First-principles data

[PET-MAD-S 1.6 (machine-learned potential)] tetragonal Ca₂PdH₄ (space group I4/mmm, #139) (remark: without LO-TO splitting): highest-frequency Γ mode without LO–TO splitting = 1788 1/cm
[DFT (LDA)] rhombohedral ZrNbO₄ (space group R3̄m, #166) (remark: without LO-TO splitting): highest-frequency Γ mode without LO–TO splitting = 590 1/cm
[MACE-MPA-0 (machine-learned potential)] Nb5Fe4Au (space group P4/mmm) (remark: without LO-TO splitting): highest-frequency Γ mode without LO–TO splitting = 220 1/cm
[Tersoff (force field)] monoclinic germanium (Ge) (space group C2/m, #12) (remark: without LO-TO splitting): highest-frequency Γ mode without LO–TO splitting = 339 1/cm [experiment: Ge (diamond, Fd-3m): highest zone-centre phonon 300.7 cm⁻¹ (single crystal, 298 K, Raman scattering)]
[SevenNet-l3i5 (machine-learned potential)] monoclinic Sc₆Zn₆SnPb₂ (space group C2/m, #12) (remark: without LO-TO splitting): highest-frequency Γ mode without LO–TO splitting = 217 1/cm
[DFT-PBEsol] tetragonal MnFeCoPt (space group I4̄m2, #119) (remark: not the ground state; without LO-TO splitting): highest-frequency Γ mode without LO–TO splitting = 268 1/cm
[PET-OMat-S (machine-learned potential)] orthorhombic CaLaGaSn (space group Amm2, #38) (remark: without LO-TO splitting): highest-frequency Γ mode without LO–TO splitting = 168 1/cm
[rigid-ion Morse (force field)] tetragonal magnesium orthogermanate (Mg₂GeO₄) (space group I4/mmm, #139) (remark: without LO-TO splitting): highest-frequency Γ mode without LO–TO splitting = 850 1/cm [experiment: Mg2GeO4 (Fd-3m): highest zone-centre phonon 777 cm⁻¹ (powder, Raman)]
[PET-MAD-S 1.6 (machine-learned potential)] tetragonal Mg₃Hg₂Te₅ (space group I4̄m2, #119) (remark: without LO-TO splitting): highest-frequency Γ mode without LO–TO splitting = 279 1/cm
[DFT-PBEsol] Ag2CdSiS4 (space group I-42m) (remark: without LO-TO splitting): highest-frequency Γ mode without LO–TO splitting = 498 1/cm
[SevenNet-l3i5 (machine-learned potential)] monoclinic VMo₂Mn₆Si₃ (space group C2/m, #12) (remark: without LO-TO splitting): highest-frequency Γ mode without LO–TO splitting = 383 1/cm
[PET-OMat-S (machine-learned potential)] cubic TbMn₄Au (space group F4̄3m, #216) (remark: not the ground state; without LO-TO splitting): highest-frequency Γ mode without LO–TO splitting = 210 1/cm
[DFT-PBEsol] CuInSe2 (space group R-3m) (remark: without LO-TO splitting): highest-frequency Γ mode without LO–TO splitting = 164 1/cm [experiment: CuInSe2 (I-42d): highest zone-centre phonon 212 cm⁻¹ (unpolarised far-infrared reflectivity)]
[DFT-PBEsol] wurtzite CdO (space group P63mc), +2% uniaxial strain along [11-20], other dimensions held (remark: without LO-TO splitting): highest-frequency Γ mode without LO–TO splitting = 417 1/cm [experiment: unstrained CdO (rocksalt, Fm-3m): highest zone-centre phonon 262 cm⁻¹ (infrared measurements)]
[SevenNet-0+D3(BJ) (machine-learned potential)] tetragonal xenon dibromide (XeBr₂) (space group I4/mmm, #139) (remark: doubtful: it relaxed to a cell whose proportions differ from the given one's by over 8%; without LO-TO splitting): highest-frequency Γ mode without LO–TO splitting = 351 1/cm
[PET-MAD-S 1.6+D3(BJ) (machine-learned potential)] triclinic C₄₈H₂₀Cl₄ (space group P1̄, #2), pressurized to 2 GPa (remark: without LO-TO splitting): highest-frequency Γ mode without LO–TO splitting = 3287 1/cm
[DFT-PBEsol] hexagonal Au₅Li (space group P6̄2m, #189) (remark: without LO-TO splitting): highest-frequency Γ mode without LO–TO splitting = 304 1/cm
[GFN1-xTB (tight binding)] monoclinic Al₅InNP₃As₂ (space group Pm, #6) (remark: without LO-TO splitting): highest-frequency Γ mode without LO–TO splitting = 449 1/cm
[GFN1-xTB (tight binding)] WMoS₃Se, 2D slab, uniaxial ΔL/L0 = -1% along the in-plane direction orthogonal to a shortest lattice vector (remark: without LO-TO splitting): highest-frequency Γ mode without LO–TO splitting = 421 1/cm
[MACE-MPA-0 (machine-learned potential)] In2PbMnCl6 (space group R-3) (remark: without LO-TO splitting): highest-frequency Γ mode without LO–TO splitting = 237 1/cm
[SevenNet-0+D3(BJ) (machine-learned potential)] BeCd2SeTe2 (space group Imm2) (remark: without LO-TO splitting): highest-frequency Γ mode without LO–TO splitting = 441 1/cm
[rev-vdW-DF2] HfH2Te2 (space group C2/m) (remark: without LO-TO splitting): highest-frequency Γ mode without LO–TO splitting = 4229 1/cm
[SevenNet-l3i5 (machine-learned potential)] rhombohedral RuNiGe₂Si₂ (space group R3̄m, #166) (remark: without LO-TO splitting): highest-frequency Γ mode without LO–TO splitting = 294 1/cm
[r²SCAN+D3(BJ)] triclinic C₂H₇N₃O₂ (space group P1̄, #2), pressurized to 1 GPa (remark: without LO-TO splitting): highest-frequency Γ mode without LO–TO splitting = 3309 1/cm